SbSI [Pnma, No. 62]; HSE06+D3; calculated minimum direct band gap: 2.32 eV; mass density: 5.59 g cm⁻³; energy relative to the most stable decomposition products: -47 meV atom⁻¹; vs measured: smallest direct gap = 1.88 eV (paraelectric, along c, 298 K, E parallel to c, absorption edge), density = 5.33 g/cm³ (308 K, X-ray)
PdBa2O3 [Immm, No. 71]; r2SCANh; calculated minimum direct band gap: 1.75 eV; mass density: 6.83 g cm⁻³
VMnO3 [Cc, No. 9]; r2SCAN+U; calculated minimum direct band gap: 0.66 eV
NbKF6 [P4_2/mcm, No. 132]; DFT (r2SCAN); calculated minimum direct band gap: 6.14 eV
BeB2F8 [P4/ncc, No. 130]; hybrid DFT (HSE06); calculated minimum direct band gap: 10.85 eV
GdSb2O4Cl [P4/mmm]; r2SCAN+rVV10; calculated minimum direct band gap: 1.83 eV
CaBaCs2Cl6 [Fm-3m, No. 225]; hybrid DFT (HSE06); calculated minimum direct band gap: 6.26 eV; mass density: 2.92 g cm⁻³; energy relative to the most stable decomposition products: 39 meV atom⁻¹
monoclinic MgBa2Si2O7; hybrid DFT (HSE06); calculated minimum direct band gap: 6.40 eV; mass density: 4.32 g cm⁻³; energy relative to the most stable decomposition products: 5 meV atom⁻¹; vs measured: MgBa2Si2O7 (phase not stated): density = 4.26 g/cm³ (Eu-doped)
SnAgF8 [Cm, No. 8]; DFT-PBE; calculated minimum direct band gap: 0.57 eV
UO3 [Cmcm]; r2SCAN+rVV10; calculated minimum direct band gap: 2.25 eV; vs measured: UO3 (P21): band gap = 2.17 eV (experimental value quoted from Idriss)
post-aragonite BaCO3; hybrid DFT (HSE06); calculated minimum direct band gap: 6.55 eV
TiRb2F6 [Fm-3m, No. 225]; hybrid DFT (HSE06); calculated minimum direct band gap: 7.42 eV; mass density: 3.29 g cm⁻³; energy relative to the most stable decomposition products: 8 meV atom⁻¹; vs measured: TiRb2F6 (P-3m1): density = 3.6 g/cm³
BeMgH4 [I-4, No. 82]; DFT (r2SCAN); calculated minimum direct band gap: 6.23 eV
TlRbCl4 [I4_1/a, No. 88]; DFT-PBE; calculated minimum direct band gap: 2.41 eV
Li3SbS4 [Pmn2_1, No. 31]; hybrid DFT (HSE06); calculated minimum direct band gap: 3.43 eV
AuCuLa2Se4 [P2_12_12, No. 18]; hybrid DFT (HSE06); calculated minimum direct band gap: 1.75 eV
KNaBe2F6 [C2/c]; DFT (r2SCAN); calculated minimum direct band gap: 8.27 eV
PNS [Cc, No. 9]; r2SCAN+rVV10; calculated minimum direct band gap: 3.54 eV
SnLi4S4 [I222, No. 23]; DFT (r2SCAN); calculated minimum direct band gap: 3.03 eV; vs measured: SnLi4S4 (orthorhombic, Pnma): band gap = 3.54 eV
Bi2O3 [P-3m1]; DFT-PBEsol; calculated minimum direct band gap: 1.52 eV; vs measured: Bi2O3 (β, tetragonal, P-421c): band gap = 2.58 eV
MnPb2TeO6 [R3, No. 146]; r2SCAN+U; calculated minimum direct band gap: 2.12 eV
TlSbB2O6 [Ama2, No. 40]; hybrid DFT (HSE06); calculated minimum direct band gap: 5.08 eV
CaPoF6 [P-1, No. 2]; hybrid DFT (HSE06); calculated minimum direct band gap: 6.26 eV; mass density: 5.21 g cm⁻³
Fe3Cd2MgO8 [C2/m, No. 12]; r2SCAN+U; calculated minimum direct band gap: 0.41 eV
InCs2SbCl6 [R-3, No. 148]; hybrid DFT (HSE06); calculated minimum direct band gap: 1.39 eV
K2SiH6 [P-3m1]; DFT-PBE; calculated minimum direct band gap: 1.96 eV
CoThI5Br [P1]; r2SCAN+U; calculated minimum direct band gap: 2.34 eV
SnMnS3 [R3c, No. 161]; DFT (r2SCAN); calculated minimum direct band gap: 0.50 eV
GaCd2AgTe4 [I-42m, No. 121]; hybrid DFT (HSE06); calculated minimum direct band gap: 1.35 eV
NaReO4 [I41/a]; hybrid DFT (HSE06); calculated minimum direct band gap: 5.40 eV; calculated band gap including spin-orbit coupling: 5.35 eV; mass density: 5.22 g cm⁻³; vs measured: density = 5.24 g/cm³
Na(HF)2F·H2O [P-1]; hybrid DFT (HSE06); calculated minimum direct band gap: 8.09 eV
FeOCl-type TiNBr; r2SCAN+D4; calculated minimum direct band gap: 0.90 eV